Formula  Symmetry  System  Functional  Remark  Result  experimental value
HfZr3O8  I-42m  +0.8% biaxial strain in the (110) plane  GGA-PBE  -  a-axis lattice constant 5.116 Å; c 10.62 Å; mass density 6.935 g/cc; mean nearest-neighbour distance 2.067 Å; smallest first-neighbour distance of hafnium 2.052 Å; distance from Hf to its farthest first-shell neighbor 2.064 Å  -
CdHgSSe  P3m1  +2% biaxial strain in the (0001) plane  LAK  -  strain energy 6.289 meV/atom; mean biaxial stress (tension positive) 1.733 GPa  -
thenardite (Na2SO4)  -  -  HSE06@PBE  -  calculated lowest direct bandgap 7.190 eV  -
MoZr2N3  P-3m1  -  SevenNet-l3i5 (machine-learned potential)  -  lowest zone-centre optic mode frequency (negative when imaginary) -194.3 cm-1  -
CrB-type CaSi  Cmcm  -  GGA-PBE  -  N(E) within ~0.2 eV of E_F 0.452 states/eV per atom  -
In2NP  P3m1  -  GGA-PBEsol  -  formation energy from the elements 0.1 eV atom⁻¹  -
In6GaAlN8  P3m1  -1.5% biaxial strain in the (0001) plane  DFT-LDA  -  conduction-band effective mass 0.07 m₀  -
GaAlN2  P3m1  +1.5% biaxial strain in the (10-10) plane  PET-MAD-S 1.6 (machine-learned potential)  -  strain energy 6.057 meV/atom; mean biaxial stress (tension positive) 5.795 GPa  -
Fe2Co2Pd  I4mm  +2.25% biaxial strain in the (100) plane, other dimensions held  DFT-LDA  -  mean nearest-neighbour distance 2.447 Å; smallest first-neighbour distance of cobalt 2.367 Å; distance from Co to its farthest first-shell neighbor 2.820 Å  -
rocksalt InAs  -  -  GGA-PBEsol  -  V/N 23 Å3/atom  InAs (F-43m): volume 27.79 Å³/atom (diffraction)
TiSi  Cmmm  +4.5% biaxial strain in the (010) plane  PET-OMat-S (machine-learned potential)  -  lowest zone-centre optic mode frequency (negative when imaginary) 199.0 cm-1  -
Sn2OF2  C2/m  +1.6% biaxial strain in the (100) plane, other dimensions held  HSE  -  calculated lowest direct bandgap 3.598 eV  -
α-Na2MgPb  -  -  MACE-MPA-0 (machine-learned potential)  -  V/N 29 Å3/atom  volume 28.75 Å³/atom (293 K, diffraction)
Zr2Ti2VN5  R-3m  -0.8% biaxial strain in the (0001) plane  DFT-LDA  -  N(E) within ~0.2 eV of E_F 0.451 states/eV per atom  -
Ge2CO2  I-4m2  -  r2SCAN+rVV10  -  calculated lowest direct bandgap 1.869 eV  -
Mn2Sb2O5  P-3m1  -  GGA-PBEsol  -  maximum local spin moment 4.358 Bohr magnetons  -
GaAl2As3  P3m1  -  GGA-PBE  -  mass density 4.082 g/cc; mean nearest-neighbour distance 2.483 Å; a-axis lattice constant 4.059 Å; c 9.934 Å; mean distance between the arsenic site and the 4 closest atoms 2.485 Å  -
GeScSbTe4  -  sheet  r²SCAN  -  calculated VBM–CBM gap 0.2 eV  -
CsBiZr2O6  P4/mmm  -  rSCAN  -  conduction-band effective mass 0.39 m₀  -
SrHfO3  P4mm  -  r²SCAN  doubtful  calculated lowest direct bandgap 4.666 eV  SrHfO3 (Pnma): band gap 6.1 eV (film, spectroscopic ellipsometry)
tetragonal SiS2  I-42d  -1.5% biaxial strain in the (001) plane  PET-OMat-S (machine-learned potential)  -  strain energy 0.734 meV/atom; mean biaxial stress (tension positive) -0.324 GPa  -
HfZr2N3  P-3m1  -  DFT-LDA  -  V/N 11 Å3/atom  -
orthorhombic NiGe  Pnma  +3% biaxial strain in the (001) plane  r²SCAN  -  N(E) within ~0.2 eV of E_F 0.260 states/eV per atom  -
CdZrO3  R3c  +1.5% uniaxial strain along [1-100]  GGA-PBEsol  -  strain energy 1.639 meV/atom; σ_uniaxial (tensile > 0) 2.784 GPa  -
TiSi3Ge4  P-43m  -  GGA-PBEsol  doubtful: the gap is so narrow that the bands may be inverted  harmonic average of the effective mass of holes over crystal directions 3.132 m₀  -
Pb2SbVO6  Pmm2  -1% uniaxial strain along [010]  SevenNet-0 (machine-learned potential)  -  strain energy 0.724 meV/atom; σ_uniaxial (tensile > 0) -1.680 GPa  -
BiAgO2  R-3m  -  r²SCAN  -  calculated VBM–CBM gap 1.1 eV  -
ordered GeS0.5Se0.5  -  2D form  GGA-PBEsol  doubtful: it relaxed to a cell whose proportions differ from the given one's by over 8%; without LO-TO splitting  top zone-centre optical mode 311 cm-1  -
GeSnSTe  P4/mmm  at 1 GPa  r²SCAN  -  calculated VBM–CBM gap 0.0 eV  -
HfSiO4  F-43m  -  r2SCAN+SOC  -  V/N 23 Å3/atom  HfSiO4 (I41/amd): volume 10.73 Å³/atom (diffraction)
NiPS3  C2/m  +0.75% biaxial strain in the (001) plane  rVV10  -  total magnetic moment per atom 0.0 Bohr magnetons per atom  -
Sr2PbO3  Immm  -  r²SCAN  -  calculated VBM–CBM gap 0.0 eV  -